| formula | space group | functional | vibrationally corrected r²SCAN volume at 300 K [Å³/atom] | experiment |
|---|---|---|---|---|
| Ga5Pd2Sc5 | Immm, orthorhombic | r²SCAN, at 300 K with vibrations | 18.58 | - |
| BiGaSn2 | I-42d, tetragonal | r²SCAN+rVV10, at 300 K with vibrations | 33.48 | - |
| fcc Th | - | r²SCAN, at 300 K with vibrations | 32.36 | volume = 32.86 Å³/atom (diffraction) |
| GeTa2 | Pnma, orthorhombic | r²SCAN, at 300 K with vibrations | 16.97 | - |
| Ga12MgY4 | Im-3m, cubic | r²SCAN+rVV10, at 300 K with vibrations | 19.47 | - |
| FeB-type HfSi | - | r²SCAN, at 300 K with vibrations | 17.07 | volume = 16.97 Å³/atom (diffraction) |
| Sc2Fe3Ir | R-3m | r²SCAN, at 300 K with vibrations | 15.41 | - |
| shandite Rh3S2Tl2 | - | r²SCAN+rVV10, at 300 K with vibrations | 18.71 | - |
| Nb5Pd4P4 | I4/m | r²SCAN, at 300 K with vibrations | 15.16 | volume = 14.86 Å³/atom (295 K, diffraction) |
| CdO6Sb2 | P-31m, trigonal | r²SCAN, at 300 K with vibrations | 12.99 | - |
| As4Cd2SiSn | I-4, tetragonal | r²SCAN+rVV10, at 300 K with vibrations | 25.92 | - |
| In5La3O12 | Ia-3d, cubic | r²SCAN, at 300 K with vibrations | 15.09 | - |
| C4Nb3Zr | R-3m, rhombohedral | r²SCAN+rVV10, at 300 K with vibrations | 11.71 | - |
| Nd2Zr2O7 | Fd-3m | r²SCAN, at 300 K with vibrations | 14.14 | volume = 13.86 Å³/atom (diffraction) |
| gurimite (Ba3O8V2) | - | r²SCAN+rVV10, at 300 K with vibrations | 15.87 | volume = 15.70 Å³/atom (diffraction) |
| AlAsSZn | R3m, rhombohedral | r²SCAN, at 300 K with vibrations | 21.46 | - |